First-principles data

Calculations on monoclinic Ga2InN3 in Cm, #8 (ε_biax = +2% in the (100) plane) with DFT (PBE) yield a calculated minimum direct energy gap of 0.436 eV.
Calculations on ZrNi4Zn in F-43m (-1.6% uniaxial strain along [001]) with DFT-LDA yield a mean atomic volume of 12.0 A^3/atom.
Calculations on C15 Ir2Y with vdW-DF yield a density of electronic states g(E) within roughly 0.2 eV on either side of the Fermi level of 0.559 states/eV per atom.
Calculations on hexagonal VMnC2 in P-6m2, #187 (uniaxially strained by -3% along [0001]) with DFT (PBEsol) yield a density of electronic states g(E) within roughly 0.2 eV on either side of the Fermi level of 0.457 states/eV per atom, a ⟨v_F⟩ of 2.338 10⁵ m/s, a strain energy per atom of 16.77 meV atom⁻¹ and an axial stress under uniaxial loading (tensile positive) of -21.39 GPa.
Calculations on hexagonal Ga2TeSe in P-6m2, #187 (P-6m2-ordered, unlike-pair fraction 5%) with PBE+D3(BJ) yield a mean atomic volume of 27.2 A^3/atom.
Calculations on W2Ni3Si in P63/mmc (-1.5% uniaxial strain along [0001]) with SevenNet-l3i5 (machine-learned potential) yield a strain energy per atom of 2.563 meV atom⁻¹ and an axial stress under uniaxial loading (tensile positive) of -4.498 GPa.
Calculations on TiMnSi2 in P21 (-1% uniaxial strain along [001]) with DFT (PBEsol) yield a mean atomic volume of 12.8 A^3/atom.
Calculations on tetragonal Al8MoLa2 in P4/mmm, #123 with DFT (PBE) yield a density ρ of 4.199 g/cm³, a mean nearest-neighbour distance of 2.895 Å, a length of lattice vector a of 4.437 Å, a lattice parameter c of 11.85 Å and a ⟨d⟩ from the Mo site to its 8 NNs of 2.624 Å.
Calculations on GdCu5 in P6/mmm with SevenNet-0 (machine-learned potential) yield a mean atomic volume of 15.1 A^3/atom. Experimentally, it has a volume of 14.96 Å³/atom (diffraction).
Calculations on orthorhombic AuInO in Cmme, #67 (at 3 gigapascals) with PBE+D3(BJ) yield a calculated electronic band gap of 0.00 eV.
Calculations on trigonal Al2NP in P3m1, #156 with DFT (PBEsol) yield a mean atomic volume of 14.9 A^3/atom.
Calculations on monoclinic Sn3GeSi2N8 in Pm, #6 (ε_biax = +1% in the (100) plane) with DFT (PBE) yield a length of lattice vector a of 8.293 Å, a b of 3.236 Å, a lattice parameter c of 8.432 Å, a density ρ of 5.057 g/cm³, a mean nearest-neighbour distance of 1.860 Å and a shortest N–neighbor distance in the first coordination shell of 1.738 Å.
Calculations on rhombohedral Zn2Mg3O5 in R-3m, #166 with DFT (PBEsol) yield a calculated minimum direct energy gap of 2.813 eV.
With DFT (PBE), we obtain for tetragonal Ga8CoY2 in P4/mmm, #123 (+2% strain along [001], no Poisson relaxation) a density of electronic states g(E) within roughly 0.4 eV on either side of the Fermi level of 0.372 states/eV per atom, a strain energy per atom of 3.231 meV atom⁻¹ and an axial stress under uniaxial loading (tensile positive) of 2.757 GPa.
Calculations on rhombohedral Sc2Ge3Te6 in R3m, #160 (ε_biax = +1% in the (0001) plane) with rev-vdW-DF2 yield a density of electronic states g(E) within roughly 0.4 eV on either side of the Fermi level of 0.254 states/eV per atom, a strain energy per atom of 1.361 meV atom⁻¹ and a mean in-plane normal stress in the tension-positive convention of 0.746 GPa.
Calculations on rhombohedral BiTlSe2 in R-3m, #166 (under biaxial strain of +2% in the (0001) plane, other dimensions fixed) with DFT (PBEsol) yield a mean nearest-neighbour distance of 3.041 Å, a shortest Se–neighbor distance in the first coordination shell of 2.976 Å and a maximum distance from Se to its first-shell neighbors of 3.234 Å.
Calculations on KTiS2 in R-3m (+3% biaxial strain in the (11-20) plane) with DFT (PBE) yield a mean atomic volume of 22.1 A^3/atom.
Calculations on cubic Hf2Ta in Fd-3m, #227 with DFT (PBE) yield a density of electronic states g(E) within roughly 0.2 eV on either side of the Fermi level of 2.134 states/eV per atom.
With MACE-MPA-0 (machine-learned potential), we obtain for collinsite (MgCa2H4P2O10) (ε_biax = +1% in the (001) plane) a strain energy per atom of 1.010 meV atom⁻¹ and a mean in-plane normal stress in the tension-positive convention of 1.548 GPa.
With DFT (PBEsol), we obtain for hexagonal TiO2 in P6222, #180 (under biaxial strain of -4.5% in the (11-20) plane, other dimensions fixed) a strain energy per atom of 44.87 meV atom⁻¹ and a mean in-plane normal stress in the tension-positive convention of -8.100 GPa.
Calculations on monoclinic Al3ScO6 in Cm, #8 with r²SCAN+rVV10 yield a calculated electronic band gap of 4.90 eV.
With r2SCAN meta-GGA, we obtain for rhombohedral GaIn2AlO6 in R3, #146 (lattice fixed to that of ScIn2GaO6) a calculated electronic band gap of 2.24 eV.
With DFT-LDA, we obtain for SiSn in F-43m (remark: doubtful: it includes the strain energy of another functional's geometry) a ΔE relative to R3m of -2.22 meV atom⁻¹.
Calculations on tetragonal Cd2Sn2Se3Te in P4/mmm, #123 with DFT-LDA yield a bulk modulus B of 63 GPa.